Within DFT-HSE06, CrPSiO [Pmc2$_1$] (remark: not the ground state) is found to have a net spin moment of 1.22 Bohr magnetons per atom.
Within optPBE-vdW, ordered In$_2$Al$_{0.5}$Ga$_{2.5}$As$_4$Bi [C2] (applied [010]–[100] shear of +2.25%) is found to have a strain energy per atom of 1.467 meV per atom and a shear stress τ of 0.747 GPa.
Within PET-OMat-S (machine-learned potential), La2W2C3 [C2/m] (remark: without LO-TO splitting) is found to have a highest Γ-point phonon frequency of 697 cm^-1.
Within DFT-PBEsol, CsTiI$_3$ [P6$_3$/mmc] is found to have a net spin moment of 0.28 Bohr magnetons per atom.
Mn$_2$TiS$_4$ [Cm] (+0.8% (001) biaxial strain) was studied in DFT-PBEsol, where its net spin moment equals 0.39 Bohr magnetons per atom.
YGe3 [Cmcm] was studied in DFT-PBEsol, where its DOS within ~0.2 eV of E$_F$ equals 0.312 states/eV per atom, its VRH shear modulus G equals 58.60 GPa, its Hill Young's modulus E$_H$ equals 142.3 GPa, its VRH Poisson's ratio equals 0.214, its longitudinal sound velocity v$_l$ (polycrystalline) equals 5.032 km/s and its transverse acoustic velocity v$_T$ in polycrystalline form equals 3.035 km/s.
Within RPA@PBEsol, HfSc$_2$Cu [P4/mmm] (remark: doubtful: it includes the strain energy of another functional's geometry) is found to have a formation energy per atom of -0.10 eV per atom.
Within HSE06+D3(BJ), WSBr$_4$ [P$\bar{1}$] (same cell size and shape as WSCl$_4$) is found to have a theoretical bandgap energy of 1.84 eV.
Ir$_4$HgAl$_3$ [P4/mmm] (same cell size and shape as Ir$_4$HgGa$_3$) was studied in DFT (LDA), where its DOS within ~0.2 eV of E$_F$ equals 0.392 states/eV per atom.
Within DFT-HSE06, InAl5SbAs5 [P3m1] (at 1 GPa) is found to have a theoretical bandgap energy of 1.37 eV.
Within PET-OMat-S (machine-learned potential), ordered Ga$_{0.2}$Sc$_{0.8}$N [R$\bar{3}$m] is found to have a bulk elastic modulus of 198 GPa.
Within MACE-MPA-0 (machine-learned potential), rocksalt SnS (at p = 3 GPa) is found to have a V/N of 24.0 Å³/atom. In experiments on SnS (Fm-3m) at ambient pressure, the volume is 24.39 Å³/atom (diffraction).